{"formula": "Au6Sn2Bi", "sg": "C2/c", "case": "(001) surface, 14.0 Å film", "xc": "DFT (r2SCAN)", "average nearest-neighbour interatomic distance [angstrom]": 2.772, "height difference between the highest and lowest nuclei in the film [angstrom]": 12.38, "minimum interatomic distance [angstrom]": 2.718}
{"formula": "rhombohedral CsScS2", "sg": "R-3m, no. 166", "case": "point defect Sc_i×, 28-atom cell, chemical potentials of the pure elements", "xc": "r2SCAN+rVV10", "formation energy E_f [eV]": 2.15}
{"formula": "trigonal Ca3Mg2Cu2P4", "sg": "P-3m1, no. 164", "case": "point defect Cu_P× (7-fold site), 33-atom cell, chemical potentials of the pure elements", "xc": "DFT (r2SCAN)", "formation energy E_f [eV]": 4.51}
{"formula": "TaMnIrRh", "sg": "I-4m2", "case": "neutral Ir-on-Mn antisite, 32-atom cell, from the pure elements", "xc": "hybrid DFT (HSE06)", "remark": "doubtful: it includes the strain energy of another functional's geometry", "formation energy E_f [eV]": -0.51}
{"formula": "trigonal LiRaFeF6", "sg": "P312, no. 149", "case": "point defect Cu_i×, 27 atoms/cell", "xc": "DSH", "remark": "doubtful", "calculated maximum gap around the Fermi energy [eV]": 4.850}
{"formula": "Pd2Ga2Al", "case": "(10-10) film, around 11 Å in thickness, indices relative to the ordered structure's axes", "xc": "WC", "WF [eV]": 4.67}
{"formula": "D019 Co3Pt", "sg": "P63/mmc", "xc": "HSEsol", "average DOS within approximately ±0.2 eV of the Fermi level [states/eV per atom]": 0.319, "degree of spin polarisation around EF [%]": -49.07, "largest local spin magnetic moment μ_spin [μ_B]": 2.187}
{"formula": "orthorhombic YSc2N3", "sg": "Pmmn, no. 59", "xc": "DFT (r2SCAN)", "atomic volume [Å³ per atom]": 12.5}
{"formula": "tetragonal HfRhNiZn(100)", "sg": "I-4m2, no. 119", "case": "10.1 Å slab", "xc": "TASK", "calculated band gap [eV]": 0.00}
{"formula": "trigonal Ca2In2S5", "sg": "P-3m1, no. 164", "case": "sheet, thickness of 2 layers", "xc": "rSCAN", "E_vac − E_CBM [eV]": 4.74}
{"formula": "V4C3", "sg": "R-3m", "xc": "DFT-PBEsol", "atomic volume [Å³ per atom]": 9.5}
{"formula": "orthorhombic MoPd2", "sg": "Cmcm, no. 63", "xc": "MEAM (force field)", "atomic volume [Å³ per atom]": 14.9}
{"formula": "orthorhombic CaCuPtO4", "sg": "Imma, no. 74", "case": "point defect V_Cu×, 28-atom cell, chemical potentials of the pure elements", "xc": "SevenNet-0 (machine-learned potential)", "remark": "doubtful: it relaxed to a cell whose proportions differ from the given one's by over 8%", "formation energy E_f [eV]": 1.13}
{"formula": "triclinic C3NH5Br", "sg": "P-1, no. 2", "xc": "r2SCAN+D3(BJ)", "atomic volume [Å³ per atom]": 10.5, "experiment": "volume = 10.66 Å³/atom (100 K, diffraction)"}
{"formula": "orthorhombic Au3Ag", "sg": "Cmmm, no. 65", "xc": "DFT (r2SCAN)", "calculated band gap [eV]": 0.00}
{"formula": "monoclinic Hf3Zr2C2N3", "sg": "Cm, no. 8", "case": "point defect B_C (next to 3 Hf and 3 Zr), 1 out of 6", "xc": "DFT (r2SCAN)", "average DOS within approximately ±0.4 eV of the Fermi level [states/eV per atom]": 0.236}